Simulation summary

[MACE-MPA-0 (machine-learned potential)] TaRu3 (Pm-3m): lowest q = 0 optical phonon frequency ν_opt (minus sign if imaginary) = 68.31 cm^-1
[GGA-PBEsol] Mg2ZnO3 (P-3m1), +1.6% uniaxial strain parallel to [0001]: lowest q = 0 optical phonon frequency ν_opt (minus sign if imaginary) = 130.8 cm^-1, direction-averaged optical dielectric constant = 3.815, n_∞ (orientational average) = 1.953, birefringence n_∥ − n_⊥ relative to the optic axis = -0.010
[PET-OMAD-S (machine-learned potential)] W6PtAl (Pm-3): lowest q = 0 optical phonon frequency ν_opt (minus sign if imaginary) = 91.69 cm^-1
[GGA-PBEsol] Ti2CN (P4/mmm): lowest q = 0 optical phonon frequency ν_opt (minus sign if imaginary) = 296.9 cm^-1
[GGA-PBEsol] rutile GeO2, +1% equibiaxial strain in (001), other strain components zero: lowest q = 0 optical phonon frequency ν_opt (minus sign if imaginary) = 156.4 cm^-1, direction-averaged optical dielectric constant = 4.498, n_∞ (orientational average) = 2.121 [experiment: unstrained GeO2 (P42/mnm): electronic permittivity 4.4 (along c); unstrained GeO2 (crystalline, 6-coordinated Ge, P42/mnm): refractive index 2.016 (at 589 nm, mean over crystal directions if anisotropic)]
[Tersoff (force field)] ST12 Ge, -1.2% uniaxial strain parallel to [110]: lowest q = 0 optical phonon frequency ν_opt (minus sign if imaginary) = 52.46 cm^-1
[r²SCAN] HgZnTe2 (P3m1): lowest q = 0 optical phonon frequency ν_opt (minus sign if imaginary) = 26.66 cm^-1
[PET-OMat-S (machine-learned potential)] HfWN2 (P3m1): lowest q = 0 optical phonon frequency ν_opt (minus sign if imaginary) = 101.1 cm^-1